Calculated properties

tetragonal copper cadmium germanium selenide was studied in HSE06, where its E<sub>form</sub> equals -0.47 eV/atom. CsKNbVN4 [Pmm2] (2 + 2 superlattice) was studied in r2SCAN, where its E<sub>form</sub> equals -0.98 eV/atom. Within r2SCAN, Ti3Ag [Pm-3n] is found to have an E<sub>form</sub> of 0.02 eV/atom. Within WC, Ti4CrMoCo2 [P4/mmm] (1 + 1 superlattice) (remark: doubtful: it includes the strain energy of another functional's geometry) is found to have an E<sub>form</sub> of -0.23 eV/atom. Y<sub>2</sub>Pt<sub>4</sub>PbGe [P-3m1, #164] (1 + 1 superlattice) was studied in PET-OMat-S (machine-learned potential), where its E<sub>form</sub> equals -0.86 eV/atom. Co2Cu3Pd3 [Pmmm] (1 + 1 superlattice) was studied in PBEsol, where its E<sub>form</sub> equals 0.07 eV/atom. TlInSb4 [P6/mmm] (1 + 1 superlattice) was studied in LDA, where its E<sub>form</sub> equals 0.08 eV/atom. MgIrRuCoC [Pmmm, #47] (1 + 1 superlattice) was studied in PBEsol, where its E<sub>form</sub> equals -0.04 eV/atom. Y<sub>3</sub>ZrIr<sub>4</sub> [P4/mmm, #123] was studied in PBEsol, where its E<sub>form</sub> equals -0.78 eV/atom. Within LDA, ZnInPO [Pmc21] (remark: doubtful: it includes the strain energy of another functional's geometry) is found to have an E<sub>form</sub> of -0.81 eV/atom. Within N12, InBiTe<sub>2</sub> [R-3m, #166] is found to have an E<sub>form</sub> of -0.20 eV/atom. Within PBEsol, CoPd3 [I4/mmm] is found to have an E<sub>form</sub> of 0.05 eV/atom. ZrNb<sub>2</sub>N [P4/nmm, #129] was studied in r2SCAN+SOC (remark: doubtful: it includes the strain energy of another functional's geometry), where its E<sub>form</sub> equals -0.93 eV/atom. Cr<sub>3</sub>Sn [P6<sub>3</sub>/mmc, #194] was studied in HSE06, where its E<sub>form</sub> equals 0.98 eV/atom. Within SevenNet-0+D3(BJ) (machine-learned potential), LaAgO2 [P2/c] is found to have an E<sub>form</sub> of -2.23 eV/atom. Within SCAN+rVV10, SiGeS2Se2 [C2/m] (1 + 1 superlattice) (remark: doubtful: it includes the strain energy of another functional's geometry) is found to have an E<sub>form</sub> of -0.47 eV/atom. Ca<sub>2</sub>LiCdGa<sub>6</sub> [P-4m2, #115] (1 + 1 superlattice) was studied in PBEsol, where its E<sub>form</sub> equals -0.40 eV/atom. ordered In<sub>0.5</sub>Ga<sub>0.5</sub>P<sub>0.5</sub>As<sub>0.25</sub>Sb<sub>0.25</sub> [P-4, #81] (2 + 2 superlattice) was studied in PBEsol, where its E<sub>form</sub> equals -0.19 eV/atom. Within RPA@r2SCAN, SrInSnH [P3m1] is found to have an E<sub>form</sub> of -0.42 eV/atom. Within r2SCAN+SOC, CaMgLa2Ga8 [P-4m2] (2 + 2 superlattice) is found to have an E<sub>form</sub> of -0.42 eV/atom. ordered NiZr<sub>0.5</sub>Ti<sub>0.5</sub> [P-1, #2] (4 + 4 superlattice) was studied in PBEsol, where its E<sub>form</sub> equals -0.41 eV/atom. Sc<sub>2</sub>SeSF<sub>2</sub> [P4mm, #99] (1 + 1 superlattice) was studied in LDA (remark: doubtful: it includes the strain energy of another functional's geometry), where its E<sub>form</sub> equals -2.98 eV/atom. Within HSE06, LaFeGe [P4/nmm] is found to have an E<sub>form</sub> of -0.10 eV/atom. Within AM05, AgPtB [P-3m1, #164] (4 + 4 superlattice) (remark: doubtful: it includes the strain energy of another functional's geometry) is found to have an E<sub>form</sub> of 0.25 eV/atom. Within r2SCAN+D3(BJ), bismuth selenoiodide [P6<sub>3</sub>mc, #186] is found to have an E<sub>form</sub> of -0.60 eV/atom. Experimentally, BiSeI (Pnma) has a formation enthalpy of -102.4 kJ/mol (powder, 298 K, EMF with an ionic-liquid electrolyte). Within LDA, ordered YSn<sub>0.5</sub>Ge<sub>0.5</sub> [Amm2, #38] (1 + 1 superlattice) (remark: doubtful: it includes the strain energy of another functional's geometry) is found to have an E<sub>form</sub> of -0.87 eV/atom. BaSe<sub>2</sub>Te [P-42<sub>1</sub>m, #113] was studied in HSE06, where its E<sub>form</sub> equals -1.20 eV/atom. Within BEEF-vdW, Au<sub>4</sub>Ni [I4/mmm, #139] (remark: doubtful: it includes the strain energy of another functional's geometry) is found to have an E<sub>form</sub> of 0.09 eV/atom. Within mBEEF, IrCo<sub>4</sub> [C2/m, #12] (remark: doubtful: it includes the strain energy of another functional's geometry) is found to have an E<sub>form</sub> of -0.03 eV/atom. hexagonal iron germanide was studied in r2SCAN (remark: doubtful), where its E<sub>form</sub> equals -0.01 eV/atom. SrCaIr2O6 [C2/m] (2 + 2 superlattice) was studied in vdW-DF-cx (remark: doubtful: it includes the strain energy of another functional's geometry), where its E<sub>form</sub> equals -1.95 eV/atom. Within PET-MAD-S 1.6 (machine-learned potential), ordered Mg<sub>0.75</sub>Zn<sub>0.25</sub>Se<sub>0.25</sub>S<sub>0.25</sub>Te<sub>0.5</sub> [Pm, #6] (2 + 2 superlattice) is found to have an E<sub>form</sub> of -1.14 eV/atom.